Simulation summary

indium phosphide, under biaxial strain of +2.4% in the (001) plane, other dimensions fixed
functional: GGA-PBEsol
remark: without LO-TO splitting
highest Γ-point phonon frequency: 279 1/cm
expt.: unstrained InP (zinc blende (B3), F-43m): highest zone-centre phonon = 306.9 cm⁻¹ (confocal micro-Raman)

TiNi₂AuZn₂ (space group P4mm)
functional: PET-OMAD-S (machine-learned potential)
cell volume per atom: 13.2 A^3/atom

Ni₄SiGe₃ (space group Pm)
functional: WC
calculated energy band gap: 0.00 eV

HZO (space group Pban)
functional: r²SCAN
cell volume per atom: 11.1 A^3/atom

Na₂Ca₆BiSbO₁₂ (space group R3̄)
functional: SevenNet-l3i5 (machine-learned potential)
arithmetic mean of the Voigt and Reuss shear moduli: 41.56 GPa
E_VRH: 106.2 GPa
elastic modulus C11: 120.7 GPa
elastic modulus C12: 62.88 GPa
elastic modulus C13: 41.65 GPa
elastic modulus C33: 189.2 GPa

HfSSe (space group R3m)
functional: PBE0@PBE
calculated energy band gap: 1.45 eV

VNbO4 (space group P21), +3% uniaxial strain along [100], other dimensions held
functional: GGA-PBEsol
density of states within about 0.4 eV of the Fermi energy: 0.446 states/eV per atom
spin polarization P close to the Fermi level: 76.96 %
maximum site-projected spin moment: 1.656 Bohr magnetons
ΔE vs. the undeformed cell: 9.322 meV per atom
σ (uniaxial, tension positive): 9.496 GPa

Li3SbO4 (space group P-43m)
functional: MACE-MPA-0+D3(BJ) (machine-learned potential)
softest optical mode frequency at q = 0 (negative if unstable): -133.3 1/cm

WVS₄ (space group P3̄m1)
functional: GGA-PBE
total magnetic moment per atom: 0.14 Bohr magnetons per atom

chromium thiophosphate, 2D slab, +1% in-plane biaxial strain
functional: rVV10
maximum site-projected spin moment: 2.792 Bohr magnetons

TiO2 (space group P3121)
functional: revPBE
calculated energy band gap: 3.30 eV
expt.: TiO2 (phase not stated): band gap = 3.2 eV (bulk)

GaAl₃N₄ (space group P3m1)
functional: GGA-PBE
a: 3.150 angstrom
lattice parameter c: 10.16 angstrom
theoretical density: 3.931 g/cm³
average nearest-neighbor distance ⟨dNN⟩: 1.914 angstrom

Mg₂CdZnO₄ (space group P4/mmm)
functional: r2SCAN+rVV10
calculated Eg^dir: 3.069 eV

Li₂NbOsO₆ (space group R3), +1.2% biaxial strain parallel to (0001)
functional: SevenNet-0 (machine-learned potential)
cell volume per atom: 10.9 A^3/atom

TmNiAs (space group F4̄3m), at the lattice parameters of TmNiSb
functional: r²SCAN
total magnetic moment per atom: 0.63 Bohr magnetons per atom

alpha-gallium(III) oxide
functional: GGA-PBE
formation energy from the elements: -1.81 eV per atom
expt.: Ga2O3 (β, monoclinic, C2/m): formation enthalpy = -1089.1 kJ/mol

CoNiGeO4 (space group C2/m)
functional: PBE+U
a: 10.30 angstrom
lattice constant b: 11.90 angstrom
lattice parameter c: 5.914 angstrom
interaxial angle β in the conventional cell: 124.9 °

aluminum nitride (space group Pa3̄)
functional: GGA-PBEsol
theoretical density: 3.400 g/cm³
average nearest-neighbor distance ⟨dNN⟩: 1.832 angstrom
a: 5.430 angstrom
mean bond length between the N site and its 4 nearest neighbours: 1.933 angstrom
expt.: AlN (wurtzite, P63mc): density = 3.25 g/cm³ (300 K)

Mg₃ZnS₄ (space group Pm3̄m)
functional: SevenNet-l3i5 (machine-learned potential)
formation energy from the elements: -1.19 eV per atom

Ti₃HfCN₃ (space group Amm2), +0.75% biaxial strain parallel to (100)
functional: PET-OMat-S (machine-learned potential)
cell volume per atom: 10.5 A^3/atom

MgZnO₂ (space group P3m1), under biaxial strain of +2% in the (0001) plane, other dimensions fixed
functional: HSE06@PBE
calculated energy band gap: 3.33 eV
expt.: Mg0.5Zn0.5O (alloy): band gap = 4.5 eV (film, metastable solid solution)

In₂Ga₆Te₃Se₅ (space group P3m1), under 2 GPa pressure
functional: r2SCAN+D3(BJ)
conduction-band effective mass: 0.31 m_e

TaMoN₂Br₂ (space group P6̄m2), at the lattice parameters of TaMoN₂I₂
functional: GGA-PBE
density of states within about 0.2 eV of the Fermi energy: 1.153 states/eV per atom
maximum site-projected spin moment: 0.000 Bohr magnetons

MgSnP2 (space group P3m1)
functional: revPBE
remark: doubtful
arithmetic mean of the Voigt and Reuss shear moduli: 21.21 GPa
E_VRH: 55.41 GPa
elastic modulus C11: 84.05 GPa
elastic modulus C12: 43.13 GPa
elastic modulus C13: 23.44 GPa
elastic modulus C33: 83.22 GPa